Calculated properties

At the PBE level, the tetragonal Ti3Nb2N5(110) surface (space group I4/mmm) (4.3 Å thin film) shows a DOS within ~0.2 eV of EF of 0.612 states/eV per atom. At the r2SCAN+D3(BJ) level, a sheet of beta-GaS (space group P63/mmc) (3 layers) shows a calculated band-gap energy of 2.2 eV. In experiments on GaS (hexagonal layered, P63/mmc), the optical gap is 3.02 eV (few layers, film, 2 layers, UV-visible absorption spectroscopy). According to PBE, the tetragonal Fe2CoPd(110) surface (space group P4/mmm) (5.8 Å thin film) (remark: doubtful) has a spin polarization near the Fermi level of -60.43 %. At the MEAM (force field) level, monoclinic MnFe6 (space group C2/m) (remark: without LO-TO splitting) shows a highest-frequency Γ mode without LO–TO splitting of 248 1/cm. According to PBEsol, the (100) surface of rutile VO2 (space group P42/mnm) (4.5 Å film) has a work function Φ of 5.4 eV. Measurements on VO2 (P21/c) find a work function of 4.81 eV. At the rev-vdW-DF2 level, a neutral Cu interstitial in Sc2Ge2Te5 (space group P-3m1) (36-atom cell, from the pure elements) shows a ΔEf of 0.7 eV. At the PBE level, Pb substituting for In in Cu2InAlO4 (space group R-3m) (1 in 4) (remark: doubtful) shows a total magnetic moment per cell of 0.112 Bohr magnetons and a maximum site-projected spin moment of 0.020 Bohr magnetons. According to PBE, neutral hydrogen in an interstitial position in tetragonal Mg3ZnO4 (space group P4/mmm) (biaxially strained by +1.6% in the (001) plane, supercell of 32 atoms, pure-element chemical potentials) has a ΔEf of 2.9 eV. According to PET-OMAD-S (machine-learned potential), monoclinic GaAl3N4 (space group Cm) has an atomic volume of 11 Å³/atom. At the PBE level, the (11-20) surface of RhGe (space group P63mc) (5.6 Å film) shows a surface energy σ of 0.5 J/m². At the PBEsol level, platinum shows a bulk modulus K of 293 GPa. In experiments on it, the bulk modulus is 278 GPa (compressibility). According to r2SCAN+rVV10, the trigonal Sc2CS(11-20) surface (space group P3m1) (5.6 Å thin film) has an ionisation energy of 3.6 eV. At the LDA level, a 2D sheet of trigonal zirconium(IV) telluride (space group P-3m1) (2 monolayers) shows a DOS within ~0.2 eV of EF of 0.317 states/eV per atom. At the PET-OMAD-S (machine-learned potential) level, neutral nitrogen in an interstitial position in tetragonal tungsten silicide (space group I4/mmm) (27-site supercell, μ_Si at the Si-rich limit) shows a ΔEf of 2.6 eV. According to PBE, the hexagonal VNbC2(11-20) surface (space group P-6m2) (8.8 Å thin film) has a DOS within ~0.2 eV of EF of 0.631 states/eV per atom. According to PBE, a substitutional oxygen impurity at the nitrogen site (site 2 of 4) in trigonal MoWN2 (space group P3m1) (1 in every 16 substituted) has a DOS within ~0.4 eV of EF of 0.445 states/eV per atom.